Simulation summary

cubic Co₂FeSi in Fm-3m (under uniaxial strain of -3.6% in the [001] direction, other dimensions fixed) was studied in HSE, where its density of states within about 0.2 eV of the Fermi energy equals 0.112 states/eV per atom, its spin polarisation near the Fermi level equals 100 %, its maximum site-projected spin moment equals 3.293 μB, its E(ε) − E(0) equals 17.26 meV per atom and its applied uniaxial stress (σ > 0 for tension) equals -14.09 GPa. When unstrained Co2FeSi (L2_1 full Heusler, Fm-3m) is measured, the ordered moment is 2.6 μB (for Fe, 300 K, XMCD at L2).
orthorhombic IrNiW₂ in Pmm2 (uniaxial [100] strain of +3%) was studied in r2SCAN+SOC, where its density of states within about 0.2 eV of the Fermi energy equals 0.634 states/eV per atom, its mean magnitude of the group velocity on the Fermi surface equals 4.087 10⁵ m/s and its applied uniaxial stress (σ > 0 for tension) equals 12.48 GPa.
Within r²SCAN, tetragonal GaMnV in I4mm (under uniaxial strain of +1.5% in the [001] direction, other dimensions fixed) is found to have a density of states within about 0.2 eV of the Fermi energy of 0.963 states/eV per atom, a mean magnitude of the group velocity on the Fermi surface of 2.376 10⁵ m/s, an E(ε) − E(0) of 2.345 meV per atom and an applied uniaxial stress (σ > 0 for tension) of 3.937 GPa.
hexagonal HfNi₆Ta in P-6m2 was studied in DFT-LDA, where its density of states within about 0.2 eV of the Fermi energy equals 0.471 states/eV per atom.
rhombohedral SSnY₂ in R-3m was studied in DFT-LDA, where its density of states within about 0.2 eV of the Fermi energy equals 0.578 states/eV per atom, its mean magnitude of the group velocity on the Fermi surface equals 4.468 10⁵ m/s, its Hill-averaged shear modulus G_H equals 27.44 GPa, its E_VRH equals 74.41 GPa, its second-order elastic constant C11 equals 115.7 GPa and its second-order elastic constant C12 equals 54.60 GPa.
orthorhombic Au₃CuLa₂ in Pmm2 was studied in r²SCAN, where its density of states within about 0.2 eV of the Fermi energy equals 0.672 states/eV per atom, its Drude ħω_p (rms average over x, y and z) equals 4.667 eV and its ρ_0λ averaged over transport directions equals 13.42 10⁻¹⁶ Ω m².
TiTaNbRu3 in P4mm was studied in HSE, where its density of states within about 0.2 eV of the Fermi energy equals 0.598 states/eV per atom.
Within mBEEF, tetragonal Fe₂GeSiY in I4mm ((001) plane strained biaxially by +1.5%) (remark: doubtful: it relaxed to a cell whose proportions differ from the given one's by over 8%) is found to have a density of states within about 0.2 eV of the Fermi energy of 0.308 states/eV per atom, a spin polarisation near the Fermi level of 4.11 %, a maximum site-projected spin moment of 2.615 μB, an E(ε) − E(0) of 4.166 meV per atom and an average in-plane stress (tensile positive) of 3.104 GPa.
tetragonal Al₂Bi₄SnZn in I-42m was studied in TASK, where its density of states within about 0.2 eV of the Fermi energy equals 0.010 states/eV per atom.
Within GGA-PBEsol, tetragonal CuPd₂V in P4/mmm is found to have a density of states within about 0.2 eV of the Fermi energy of 0.844 states/eV per atom, a mean magnitude of the group velocity on the Fermi surface of 3.595 10⁵ m/s, a Hill-averaged shear modulus G_H of 79.04 GPa, an E_VRH of 209.5 GPa, a second-order elastic constant C11 of 317.0 GPa and a second-order elastic constant C12 of 127.7 GPa.
Within r²SCAN, tetragonal RuY₂Zn₂ in I4/mmm (remark: doubtful) is found to have a density of states within about 0.2 eV of the Fermi energy of 0.338 states/eV per atom.
tetragonal GaOSc₂Zr in P4/mmm was studied in SCAN+rVV10, where its density of states within about 0.2 eV of the Fermi energy equals 0.665 states/eV per atom.